First-principles data

ordered In0.4Al0.6P0.4As0.6 (C2), (100) surface plane, 13.6 Å film | DFT-HSE06 | computed smallest direct gap: 1.891 eV
barium magnesium sulfide BaMgS2 (Pnma), (100) surface plane, 14.3 Å film | DFT-HSE06 | computed smallest direct gap: 2.068 eV
bismuth indium telluride Bi3InTe6 (Cmc2_1), (010) surface plane, 7.6 Å film | HISS | computed smallest direct gap: 1.565 eV
uranium lanthanum oxide ULa2O6 (P-3m1), (11-20) surface plane, 3.9 Å film | MGGAC | computed smallest direct gap: 2.344 eV
ordered Cd0.8Hg0.2Te (Cm), (010) surface plane, 9.2 Å film | DFT-r2SCAN | computed smallest direct gap: 1.599 eV [measured: bulk Cd0.8Hg0.2Te (alloy, F-43m): band gap = 1.05 eV (300 K, optical transmission)]
SrCF (C2/m), (010) surface, 4.1 Å film | DFT (LDA) | computed smallest direct gap: 3.479 eV
SrYSe2F (P4/nmm), (100) surface, 4.1 Å film | DFT-HSE06 | computed smallest direct gap: 2.899 eV
MgI2 (P3m1), sheet, 2 layers | PBEsol+D3(BJ) | computed smallest direct gap: 4.013 eV
Cd3Zn2S3Te2 (I-4m2), (100) surface, 4.2 Å film | DFT-HSE06 | computed smallest direct gap: 2.348 eV
barium magnesium fluoride BaMgF4 (Cmc2_1) | DFT-HSE06 | computed smallest direct gap: 9.229 eV [measured: optical gap = 9.5 eV (absorption onset from transmission and excitation spectra)]
ordered Mg0.4Cd0.6S (R-3m) | r2SCAN+D4 | computed smallest direct gap: 1.938 eV
cesium chloride CsCl2 (I4/mmm), (110) surface plane, 10.0 Å film | DFT-HSE06 | computed smallest direct gap: 4.024 eV
B-Ta2O5, (001) surface plane, 10.7 Å film | DFT-HSE06 | computed smallest direct gap: 4.443 eV [measured: bulk Ta2O5 (Amm2): band gap = 4.0 eV (powder, diffuse reflectance)]
cesium tin mercury bromide Cs2SnHgBr6 (R-3), (11-20) surface plane, 12.0 Å film | DFT-HSE06 | computed smallest direct gap: 2.248 eV
CaInBr3, (010) film, about 14 Å thick, with Ag for the outermost In | DFT-HSE06 | computed smallest direct gap: 3.883 eV
ordered Mg0.4Cd0.2Zn0.4Se (Imm2), (100) surface plane, 8.2 Å film | r2SCAN+D3(BJ) | computed smallest direct gap: 2.595 eV